Simulation summary

Ca2AgIn [Amm2] by DFT (PBE) -> energy of formation -0.37 eV per atom
Lu3Sb5O12 [I-43m] by MACE-MPA-0 (machine-learned potential) -> energy of formation -2.42 eV per atom
CdInAlO4 [R3m] by PBEsol+D3 (remark: doubtful: it includes the strain energy of another functional's geometry) -> energy of formation -2.14 eV per atom
MgTe [Fm-3m], started as rocksalt by r²SCAN+D3(BJ) (remark: doubtful: it includes the strain energy of another functional's geometry) -> energy of formation -1.00 eV per atom [measured: MgTe (P63mc): formation enthalpy = -1.08 eV/atom (powder, tabulated experimental enthalpy)]
Ag<sub>5</sub>CuSn<sub>2</sub> [Pmm2, #25] by DFT (r2SCAN) (remark: doubtful: it includes the strain energy of another functional's geometry) -> energy of formation 0.07 eV per atom
TaNbP<sub>2</sub> [Imm2, #44] by revPBE (remark: doubtful: it includes the strain energy of another functional's geometry) -> energy of formation -0.96 eV per atom
TlNbSi<sub>2</sub> [P6<sub>3</sub>mc, #186] by DFT (PBE) -> energy of formation 0.26 eV per atom
Pb<sub>5</sub>HgS<sub>6</sub> [P-6m2, #187] by PET-OMat-S (machine-learned potential) -> energy of formation -0.37 eV per atom
SnGe<sub>2</sub>Te<sub>3</sub> [Immm, #71] by DFT (PBE) -> energy of formation -0.14 eV per atom
Ga<sub>3</sub>Al<sub>5</sub>N<sub>8</sub> [P3m1, #156], ordered P3m1 structure with 38% unlike-atom pairs by SevenNet-0 (machine-learned potential) -> energy of formation -1.11 eV per atom
PdAuSn8 [C222] by DFT (r2SCAN) (remark: doubtful: it includes the strain energy of another functional's geometry) -> energy of formation -0.07 eV per atom
BaCoFeAs<sub>2</sub> [I-4m2, #119] by DFT (PBEsol) -> energy of formation -0.64 eV per atom
Si3C2Ge [P3m1] by TPSS (remark: doubtful: it includes the strain energy of another functional's geometry) -> energy of formation 0.14 eV per atom
Ga<sub>2</sub>AlN<sub>3</sub> [P3m1, #156], ordered P3m1 structure with 33% unlike-atom pairs by MACE-MPA-0 (machine-learned potential) -> energy of formation -0.84 eV per atom
Hf<sub>3</sub>ZrC<sub>3</sub>P [Pmmm, #47] by MACE-MPA-0 (machine-learned potential) -> energy of formation -0.94 eV per atom
LuZnFeO<sub>4</sub> [R3m, #160] by DFT (PBEsol) -> energy of formation -2.13 eV per atom